Calculated properties

ZrCu₅P in P4/mmm
functional: vdW-DF3-opt2
atomic volume: 14.2 Å3/atom

tetragonal YNbO4 in I41/a, +1.6% biaxial strain in the (001) plane
functional: DFT-r2SCAN
atomic volume: 12.6 Å3/atom
measured: unstrained YNbO4 (C2/c): volume 12.22 Å³/atom (diffraction)

RhIn2 in Cmc21
functional: DFT-HSE06
atomic volume: 22.0 Å3/atom

Ir₂CuZn in P4mm, uniaxial [100] strain of -1.5%
functional: optB88-vdW
atomic volume: 13.9 Å3/atom

α-MoCl₃
functional: BEEF-vdW
atomic volume: 24.4 Å3/atom
measured: volume 22.22 Å³/atom (diffraction)

SnSi₅C₆ in P3m1
functional: DFT-PBEsol
atomic volume: 11.2 Å3/atom

ZnCdTe₂ in Pmc2₁
functional: PET-OMAD-S (machine-learned potential)
atomic volume: 31.0 Å3/atom

La₂FeZnO₆ in R-3, under 10 GPa
functional: DFT-PBEsol
atomic volume: 10.9 Å3/atom

RhAl3 in Cmcm
functional: BEEF-vdW
atomic volume: 14.8 Å3/atom

HfTiB4 in Immm
functional: r2SCAN+D3(BJ)-ATM+SOC
atomic volume: 9.2 Å3/atom

La₄InAgS₈ in F-43m
functional: PET-OMAD-S (machine-learned potential)
atomic volume: 27.6 Å3/atom

Mg₂CdAu₃Zn₂ in Immm
functional: DFT-HSE06
atomic volume: 17.5 Å3/atom

KCd₂InSe₂S₂ in Fmm2
functional: MACE-MPA-0 (machine-learned potential)
atomic volume: 30.1 Å3/atom

Y₂ZrAg₃ in P-3m1
functional: DFT-HSE06
atomic volume: 22.9 Å3/atom

InGaPAs in P3m1
functional: DFT-HSE06
atomic volume: 24.3 Å3/atom

BeZn₃S₄ in R3m
functional: PET-OMat-S (machine-learned potential)
atomic volume: 18.8 Å3/atom

CdMgSe₂ in P4/mmm
functional: TM
atomic volume: 21.5 Å3/atom

CdHg3S4 in P-43m
functional: AM05
atomic volume: 25.8 Å3/atom

Ga7Sb5As2 in R3m, at 4 GPa
functional: DFT-PBEsol
atomic volume: 25.2 Å3/atom

MgInIBrCl in Pmmm
functional: DFT-PBEsol
atomic volume: 29.4 Å3/atom

stannite Cu2ZnSiTe4 in I-42m, +0.75% uniaxial strain along [110]
functional: B3LYP
atomic volume: 28.5 Å3/atom

L12 Ni₃Ge, uniaxial [111] strain of +0.8%
functional: PET-OMat-S (machine-learned potential)
atomic volume: 11.4 Å3/atom

Cs₂SnHgBr₆ in R-3
functional: DFT-r2SCAN
atomic volume: 37.0 Å3/atom

GaAl₂SbP₂ in Cm
functional: PET-MAD-S 1.6 (machine-learned potential)
atomic volume: 23.0 Å3/atom